{"formula": "PdGa₃N₂₀O₅₆", "sg": "C2", "xc": "r2SCAN+rVV10", "remark": "the magnetic order is undecided", "net moment [μB per atom]": 0.04}
{"formula": "SnHgCu₂Te₄", "sg": "I4̄2m", "xc": "r2SCAN+rVV10", "elongation of the equilibrium shape": 1, "flatness of the equilibrium shape": 1.09, "share of the equilibrium shape on its main form of face [%]": 31, "mean surface energy of the equilibrium shape [J/m²]": 0.46, "formation energy of a 5 nm particle [eV per atom]": -0.058, "sphericity of the equilibrium shape": 0.96}
{"formula": "FeTa₈", "sg": "I4/mmm", "xc": "r²SCAN", "elongation of the equilibrium shape": 1.01, "flatness of the equilibrium shape": 1, "mean surface energy of the equilibrium shape [J/m²]": 2.64, "formation energy of a 5 nm particle [eV per atom]": 0.379, "sphericity of the equilibrium shape": 0.96}
{"formula": "Sc₄CS₂", "sg": "R3̄m", "xc": "r²SCAN", "shear modulus [GPa]": 57, "Young's modulus [GPa]": 143}
{"formula": "(101̄0)-oriented In₃MgLa₅ surface", "sg": "P6₃/mcm", "xc": "r²SCAN", "remark": "on (10−10), next to La", "barrier to splitting adsorbed H2O in r2SCAN [eV]": 0.16, "transition-state energy for splitting H2O in r2SCAN [eV]": -0.687}
{"formula": "V3B2", "sg": "P4/mbm", "xc": "r²SCAN", "volume [Å³ per atom]": 9.8, "expt.": "volume 10.02 Å³/atom (diffraction)"}
{"formula": "tetragonal LaSeF", "xc": "r²SCAN", "shear modulus [GPa]": 41, "Young's modulus [GPa]": 107}
{"formula": "Ta₃AsTe₃", "sg": "P6₃/m", "xc": "r²SCAN", "energy of formation [eV per atom]": -0.46}